Calculated properties

DFT (PBEsol) run on Ba3Au2 in R-3, at 3 GPa finished: lattice constant a = 9.600 angstrom, c-axis lattice parameter = 18.26 angstrom, mass per unit volume = 8.264 g cm⁻³, distance from barium to the closest atom in its first coordination shell = 3.169 angstrom, volumetric strain = -9.793 %
DFT (PBEsol) run on orthorhombic MnFePtCo5 in Pmmm, no. 47, -1.2% uniaxial strain along [001] finished: lattice constant a = 3.547 angstrom, b-axis lattice constant = 5.065 angstrom, c-axis lattice parameter = 5.006 angstrom, mass per unit volume = 11.09 g cm⁻³, mean nearest-neighbour (NN) spacing = 2.455 angstrom, distance from cobalt to the closest atom in its first coordination shell = 2.415 angstrom
DFT (PBE) run on CuPt-ordered Ga0.5Al0.5As finished: lattice constant a = 4.068 angstrom, c-axis lattice parameter = 19.92 angstrom, mass per unit volume = 4.303 g cm⁻³, mean nearest-neighbour (NN) spacing = 2.487 angstrom, distance from gallium to the closest atom in its first coordination shell = 2.496 angstrom, distance from Ga to its farthest first-shell neighbor = 2.500 angstrom
PBE+D3(BJ) run on monoclinic FeNbTe3 in P21/m, no. 11, no spin finished: lattice constant a = 7.182 angstrom, b-axis lattice constant = 3.487 angstrom, c-axis lattice parameter = 9.870 angstrom, mass per unit volume = 7.543 g cm⁻³, mean nearest-neighbour (NN) spacing = 2.602 angstrom
DFT (PBEsol) run on rhombohedral VAlO3 in R32, no. 155, +2% uniaxial strain along [11-20] finished: lattice constant a = 4.917 angstrom, c-axis lattice parameter = 13.12 angstrom, mass per unit volume = 4.506 g cm⁻³, mean nearest-neighbour (NN) spacing = 1.915 angstrom, distance from vanadium to the closest atom in its first coordination shell = 1.953 angstrom, distance from V to its farthest first-shell neighbor = 2.074 angstrom
rev-vdW-DF2 run on Sn2SSe in Amm2, -1% biaxial strain in the (001) plane finished: lattice constant a = 4.152 angstrom, b-axis lattice constant = 4.144 angstrom, c-axis lattice parameter = 11.65 angstrom, mass per unit volume = 5.773 g cm⁻³, mean nearest-neighbour (NN) spacing = 2.679 angstrom, distance from tin to the closest atom in its first coordination shell = 2.611 angstrom
DFT (PBE) run on tetragonal Ta2Co in I4/mcm, no. 140, -1% biaxial strain in the (001) plane finished: lattice constant a = 6.065 angstrom, c-axis lattice parameter = 5.015 angstrom, mass per unit volume = 15.15 g cm⁻³, mean nearest-neighbour (NN) spacing = 2.568 angstrom, distance from cobalt to the closest atom in its first coordination shell = 2.507 angstrom, distance from Co to its farthest first-shell neighbor = 2.598 angstrom; vs observed: unstrained Ta2Co (I4/mcm): a = 6.116, c = 4.969 Å (diffraction)
DFT (PBE) run on monoclinic Zn4AlVO8 in P2/m, no. 10 finished: lattice constant a = 5.244 angstrom, b-axis lattice constant = 2.981 angstrom, c-axis lattice parameter = 9.427 angstrom, mass per unit volume = 5.281 g cm⁻³, mean nearest-neighbour (NN) spacing = 1.905 angstrom, cell angle beta (conventional cell) = 94.21 degrees
rev-vdW-DF2 run on trigonal SnMoS4 in P3m1, no. 156 finished: lattice constant a = 3.473 angstrom, c-axis lattice parameter = 11.72 angstrom, mass per unit volume = 4.651 g cm⁻³, mean nearest-neighbour (NN) spacing = 2.502 angstrom
DFT (r2SCAN) run on In5P3As2 in Cm finished: lattice constant a = 14.04 angstrom, b-axis lattice constant = 4.234 angstrom, c-axis lattice parameter = 10.37 angstrom, mass per unit volume = 5.061 g cm⁻³, mean nearest-neighbour (NN) spacing = 2.574 angstrom, cell angle beta (conventional cell) = 119.5 degrees
DFT (PBE) run on rhombohedral ordered Sn0.5Ge0.5Se in R-3m, no. 166 finished: lattice constant a = 4.134 angstrom, c-axis lattice parameter = 20.34 angstrom, mass per unit volume = 5.781 g cm⁻³, mean nearest-neighbour (NN) spacing = 2.894 angstrom
rVV10 run on Nb2Sn2S6TeSe in P3m1 finished: lattice constant a = 3.638 angstrom, c-axis lattice parameter = 24.48 angstrom, mass per unit volume = 4.865 g cm⁻³, mean nearest-neighbour (NN) spacing = 2.600 angstrom
DFT (PBEsol) run on monoclinic ordered Sc0.5Al0.5N in C2/m, no. 12, -1.6% biaxial strain in the (010) plane finished: lattice constant a = 9.865 angstrom, b-axis lattice constant = 3.044 angstrom, c-axis lattice parameter = 5.174 angstrom, mass per unit volume = 4.332 g cm⁻³, mean nearest-neighbour (NN) spacing = 2.079 angstrom, distance from nitrogen to the closest atom in its first coordination shell = 2.050 angstrom
DFT (r2SCAN) run on Hf2ZrTiO8 in C222 finished: lattice constant a = 5.566 angstrom, b-axis lattice constant = 10.34 angstrom, c-axis lattice parameter = 5.575 angstrom, mass per unit volume = 6.460 g cm⁻³, mean nearest-neighbour (NN) spacing = 2.005 angstrom, distance from titanium to the closest atom in its first coordination shell = 1.957 angstrom
PBE+D3(BJ) run on tetragonal tin monoxide, +3% biaxial strain in the (001) plane finished: lattice constant a = 3.954 angstrom, mass per unit volume = 6.169 g cm⁻³, mean nearest-neighbour (NN) spacing = 2.273 angstrom, distance from oxygen to the closest atom in its first coordination shell = 2.273 angstrom, distance from O to its farthest first-shell neighbor = 2.273 angstrom; vs observed: unstrained SnO (litharge type (B10), P4/nmm): a = 3.796 Å; unstrained SnO (tetragonal, P4/nmm): density 6.446 g/cm³ (273 K)
DFT (r2SCAN) run on orthorhombic TiVW2N2 in C2221, no. 20, -2% biaxial strain in the (001) plane finished: lattice constant a = 5.845 angstrom, b-axis lattice constant = 7.617 angstrom, c-axis lattice parameter = 6.050 angstrom, mass per unit volume = 12.19 g cm⁻³, mean nearest-neighbour (NN) spacing = 2.049 angstrom, distance from tungsten to the closest atom in its first coordination shell = 2.065 angstrom
DFT (PBE) run on hexagonal Sm3Fe13B2 in P6/mmm, no. 191 finished: lattice constant a = 5.094 angstrom, c-axis lattice parameter = 11.03 angstrom
PBE+D3(BJ) run on WSTe in P-3m1, -0.75% biaxial strain in the (0001) plane finished: lattice constant a = 3.296 angstrom, c-axis lattice parameter = 13.02 angstrom, mass per unit volume = 9.314 g cm⁻³, mean nearest-neighbour (NN) spacing = 2.518 angstrom, distance from tungsten to the closest atom in its first coordination shell = 2.421 angstrom, distance from W to its farthest first-shell neighbor = 2.712 angstrom
DFT (PBE) run on hexagonal Sm3Fe3B2C3 in P63/mmc, no. 194 finished: lattice constant a = 3.504 angstrom, c-axis lattice parameter = 29.57 angstrom
DFT (r2SCAN) run on orthorhombic K3TaNb2O9 in Amm2, no. 38, +4.5% biaxial strain in the (100) plane finished: lattice constant a = 3.888 angstrom, b-axis lattice constant = 17.84 angstrom, c-axis lattice parameter = 5.962 angstrom, mass per unit volume = 5.044 g cm⁻³, mean nearest-neighbour (NN) spacing = 2.055 angstrom, distance from potassium to the closest atom in its first coordination shell = 2.726 angstrom
DFT (PBEsol) run on orthorhombic ordered Sr5Ge1.5Si1.5 in F222, no. 22, +3% biaxial strain in the (100) plane finished: lattice constant a = 11.17 angstrom, b-axis lattice constant = 11.67 angstrom, c-axis lattice parameter = 16.15 angstrom, mass per unit volume = 3.720 g cm⁻³, mean nearest-neighbour (NN) spacing = 3.104 angstrom, distance from strontium to the closest atom in its first coordination shell = 3.225 angstrom
DFT (PBEsol) run on rhombohedral AlBN2 in R3m, no. 160, at 2.5 GPa finished: lattice constant a = 2.837 angstrom, c-axis lattice parameter = 13.98 angstrom, mass per unit volume = 3.366 g cm⁻³, mean nearest-neighbour (NN) spacing = 1.638 angstrom, distance from nitrogen to the closest atom in its first coordination shell = 1.516 angstrom, distance from N to its farthest first-shell neighbor = 1.875 angstrom
DFT (r2SCAN) run on cubic ordered Hf0.75Ti0.25N in Pm-3m, no. 221, +1.5% uniaxial strain along [111] finished: lattice constant a = 4.469 angstrom, mass per unit volume = 11.90 g cm⁻³, mean nearest-neighbour (NN) spacing = 2.235 angstrom, distance from titanium to the closest atom in its first coordination shell = 2.235 angstrom, distance from Ti to its farthest first-shell neighbor = 2.235 angstrom, average transverse strain = -0.433 %
DFT (PBE) run on monoclinic ordered NbAs0.5P0.5 in Pc, no. 7, at 6 GPa finished: lattice constant a = 4.778 angstrom, b-axis lattice constant = 4.778 angstrom, c-axis lattice parameter = 6.187 angstrom, mass per unit volume = 7.434 g cm⁻³, mean nearest-neighbour (NN) spacing = 2.541 angstrom, distance from arsenic to the closest atom in its first coordination shell = 2.558 angstrom